BiO3Sb (#58), holes | r2SCAN + SOC | absolute Seebeck coefficient S(T = 600 K) at doping level N = 1e+18 cm⁻³ 789 μV/K | absolute Seebeck coefficient S(T = 600 K) at doping level N = 1e+19 cm⁻³ 591 μV/K | absolute Seebeck coefficient S(T = 600 K) at doping level N = 1e+20 cm⁻³ 393 μV/K | absolute Seebeck coefficient S(T = 600 K) at doping level N = 1e+21 cm⁻³ 204 μV/K
B19 AuTi | DFT-r2SCAN | rms displacement u_rms of Ti along [100] at T = 298 K 0.080 Å | rms vibrational amplitude of Ti in the b direction at 298 K 0.084 Å | √⟨u_c²⟩ of Ti at 298 K 0.076 Å | rms displacement u_rms of Au along [100] at T = 298 K 0.074 Å | rms vibrational amplitude of Au in the b direction at 298 K 0.082 Å | √⟨u_c²⟩ of Au at 298 K 0.076 Å
BaO6WZr (#163), at 600 K | DFT-r2SCAN | lattice heat conductivity 1.4 W/(m K) | isotopically pure lattice thermal conductivity 1.4 W/(m K) | polycrystalline lattice thermal conductivity (100 nm grain size) 1.3 W/(m K) | lattice thermal diffusivity 0.57 mm²/s | volumetric heat capacity at constant volume 2.41 MJ/(m³ K) | heat-capacity-weighted anharmonic phonon linewidth as a percentage of frequency 7.9
AlF4Na (#63) | DFT-r2SCAN | mean atomic volume 12 Å³ per atom [lab value: volume 11.86 Å³/atom (293 K, diffraction)]